{"compound": "ScTi2Sn", "space_group": "Cmcm", "method": "DFT (PBEsol)", "magnetic moment [μB per atom]": 0.00}
{"compound": "InGaN2", "space_group": "Pna21", "method": "r2SCAN+rVV10", "volume [Å³ per atom]": 13.2}
{"compound": "Y₅P₄S", "space_group": "#139", "method": "r2SCAN+rVV10", "density [g/cm³]": 4.46, "energy above competing phases [meV/atom]": 18, "cohesive energy [eV/atom]": 5.91, "states at Fermi level [per eV per atom]": 0.16}
{"compound": "LiSH", "space_group": "Pcca", "method": "r2SCAN+rVV10", "density [g/cm³]": 1.44, "energy above competing phases [meV/atom]": -27, "cohesive energy [eV/atom]": 3.21, "measured": "LiSH (P42/mmc): density 1.38 g/cm³"}
{"compound": "SnH3CPO3", "space_group": "P21/c", "method": "r2SCAN+rVV10", "volume [Å³ per atom]": 12.3, "measured": "volume 12.76 Å³/atom (293 K, diffraction)"}
{"compound": "TlBC₄N₄ (thallium tetracyanoborate)", "space_group": "#88", "method": "r2SCAN meta-GGA", "bulk modulus [GPa]": 13}
{"compound": "TiGeTe4", "space_group": "Cmc21", "method": "rev-vdW-DF2", "volume [Å³ per atom]": 28.0}
{"compound": "PtTeSe", "space_group": "#11", "method": "r2SCAN+D4", "volume [Å³ per atom]": 23.3}
{"compound": "scheelite-type silver perrhenate", "method": "r2SCAN+rVV10", "remark": "no self-trapped carrier was found", "electron self-trapping energy [eV]": 0.00}
{"compound": "PbZn16Ti7O32", "space_group": "C2/m", "system": "(22-1) surface", "method": "r2SCAN meta-GGA", "remark": "may be polar", "surface energy [J/m²]": 1.21}
{"compound": "BaHfF₆ (barium hexafluorohafnate)", "space_group": "#67", "method": "r2SCAN meta-GGA", "electronic permittivity by r2SCAN": 2.41}
{"compound": "half-Heusler LiGaSn(110) surface", "method": "r2SCAN+rVV10", "surface energy [J/m²]": 0.94}
{"compound": "Pb₃(BO₃)₂", "space_group": "#12", "method": "r2SCAN+rVV10", "depth of the self-trapped hole's level [eV]": 1.03, "hole self-trapping energy [eV]": 0.373}
{"compound": "ZrFe15Pt40", "space_group": "P1", "method": "r2SCAN meta-GGA", "volume [Å³ per atom]": 14.8}
{"compound": "Cu₂MgSiS₄", "space_group": "#31", "method": "HSEsol", "volume [Å³ per atom]": 18.4, "measured": "volume 18.83 Å³/atom (293 K, diffraction)"}
{"compound": "Ag₂CuPS₄", "space_group": "#82", "method": "r2SCAN meta-GGA", "bulk modulus [GPa]": 67}
{"compound": "intermetallic Fe₃Ir₅", "space_group": "#65", "system": "temperature: 1600", "method": "PET-OMat corrected by r2SCAN, by classical dynamics at 300 K", "linear thermal expansion at 300 K in dynamics under a potential corrected by DFT [10⁻⁶/K]": 8.7}
{"compound": "Mg₂P₂Se₆", "space_group": "#148", "method": "HSE06+D3", "calculated band gap [eV]": 3.00}
{"compound": "intermetallic Mn₃Co₃Ga₂(112̄0) surface", "space_group": "#160", "method": "r2SCAN meta-GGA", "adsorption energy of whole H2O in r2SCAN [eV]": -0.53}
{"compound": "scandium vanadium tungsten oxide (Sc₈V₇WO₃₂)", "space_group": "#1", "method": "r2SCAN meta-GGA", "density [g/cm³]": 4.67, "energy above competing phases [meV/atom]": 35, "cohesive energy [eV/atom]": 6.50}
{"compound": "La₁₈Mn₈GeSb₃₆", "space_group": "#5", "method": "r2SCAN meta-GGA", "bulk modulus [GPa]": 56}
{"compound": "double perovskite lanthanum magnesium titanate", "method": "r2SCAN meta-GGA", "static permittivity that screens a point charge": 31.8}
{"compound": "yttrium bismuth oxide (Y₃BiO₆)", "space_group": "#148", "system": "Ag-on-Y substitution", "method": "r2SCAN, against HSE06's band edges", "defect's donor level, below the conduction-band bottom [eV]": 3.07, "defect's acceptor level, above the valence-band top [eV]": 0.97, "defect's deepest level, from the nearer band edge [eV]": 1.04}
{"compound": "sodium iridium selenide (NaIrSe₂)", "space_group": "#164", "method": "HSE06 hybrid DFT", "calculated least direct gap [eV]": 1.96, "calculated band gap with spin-orbit coupling [eV]": 1.79}